* rhombohedral MgGeO₃ (R3, rhombohedral), -3.6% (0001) biaxial strain: PET-OMAD-S+D3(BJ) (machine-learned potential) V/N 9.0 Å³/atom; vs experiment: unstrained MgGeO3 (C2/c): volume 10.88 Å³/atom (293 K, diffraction)
* tetragonal Mg-Au-Ag compound MgAu₅Ag₂ (I4/mmm, tetragonal), +1.5% (100) biaxial strain: PBEsol V/N 16.9 Å³/atom
* C3H9ClSn (P21/m): HSE06+D3 V/N 12.1 Å³/atom
* Pb2TiSnO6 (Pmm2): r²SCAN V/N 13.2 Å³/atom
* GeSi5 (P2/c): GFN1-xTB (tight binding) V/N 22.4 Å³/atom
* Nb2Cu (P63/mmc): r²SCAN V/N 16.0 Å³/atom
* orthorhombic barium germanide Ba₃Ge₄ (Cmmm, orthorhombic), -1% (001) biaxial strain: PBEsol V/N 30.0 Å³/atom; vs experiment: unstrained Ba3Ge4 (Cmmm): volume 31.12 Å³/atom (diffraction)
* monoclinic Zn₃MgS₃Se (Cm, monoclinic): PET-OMAD-S+D3(BJ) (machine-learned potential) V/N 20.2 Å³/atom